[r2SCAN] Co4 Ni1 Pt1 (space group Pmmm): magnetic moment = 1.46 μB per atom
[r2SCAN shifted to the HSE06 gap] NaHg2O2I (space group P6222): n(E ⊥ c) at 589 nm = 2.39, index of refraction along c at a wavelength of 589 nm = 2.14
[r2SCAN] FePt (space group Pmma): incompressibility = 212 GPa; vs observed: FePt (P4/mmm): bulk modulus 208.1 GPa (293 K, electromagnetic acoustic resonance)
[r2SCAN] Cs1 K1 O3 Pb1 (space group C2/c): absolute value of the nuclear quadrupole coupling constant of potassium = 2.87 MHz, highest-frequency K NQR line = 1.54 MHz, main component Vzz of the EFG tensor at Pb = -24.5 ×10²¹ V/m², quadrupole asymmetry parameter for lead = 0.86
[r2SCAN+rVV10] K2 Pm1 S4 Sm1 (space group P2/m): ΔEf = -2.17 eV/atom
[r2SCAN+rVV10 shifted to the HSE06 gap] Ag2 Cl8 Rh1 Tl1 (space group P2/m): RI at 589 nm (vibration direction 43° from a) = 2.66, refractive index n along [010] at λ = 589 nm = 2.89, refractive index (589 nm, 46° from c) = 3.87
[r2SCAN+U] Al1 Cu1 O8 P2 Rb1 (space group P21/c): theoretical VBM–CBM gap = 2.48 eV
[r2SCAN] Na2 Ni1 Se2 (space group Cmc21): distance between the nearest nickel and selenium atoms = 2.35 Å, distance between the nearest sodium and selenium atoms = 2.93 Å
[r2SCAN] Zr2ZnGa3 (space group Fmmm): Im ε_inter at ħω = 3 eV = 18, Im ε_inter at ħω = 5 eV = 14
[HSE06] K2LiLuSb2 (space group Ibam): theoretical VBM–CBM gap = 1.67 eV
[r2SCAN] Cs3 F7 Si1 (space group P4/mbm): distance between the nearest silicon and fluorine atoms = 1.70 Å, distance between the nearest cesium and fluorine atoms = 2.99 Å
[r2SCAN+U] Cl6 Fr2 Na1 Pu1 (space group Fm-3m): absolute difference between majority- and minority-spin VBM energies = 1.84 eV, opposite-spin CBM relative to the overall CBM = 1.68 eV
[r2SCAN] Na3Li2TcO6 (space group C2/m): ΔEf = -1.83 eV/atom
[r2SCAN+U] Ac2 Co1 O8 Pu1 (space group P-1): effective DOS Nv (T = 300 K) = 2.1e+20 cm^-3, splitting between the top valence band and the next same-spin band = 0.51 eV, E_VBM − E_VBM(opposite spin) = 0.39 eV
[r2SCAN] P1 S2 Se3 Y6 (space group C2/m): luminous transmittance of a 10 nm thick film = 71 %, spectral extent of optical hyperbolicity = 0.34 eV, mean imaginary part of the interband dielectric function from 800 to 2500 nm = 19
[r2SCAN] Al5 Ir1 Zr1 (space group P4/mmm): ħω_p (intraband, unscreened) = 5.32 eV, lowest principal unscreened plasma frequency = 4.36 eV, ħω of the lowest plasmon = 17.07 eV, solar absorptance αs (opaque) = 45 %, luminous transmittance of a 10 nm thick film = 28 %, spectral extent of optical hyperbolicity = 0.00 eV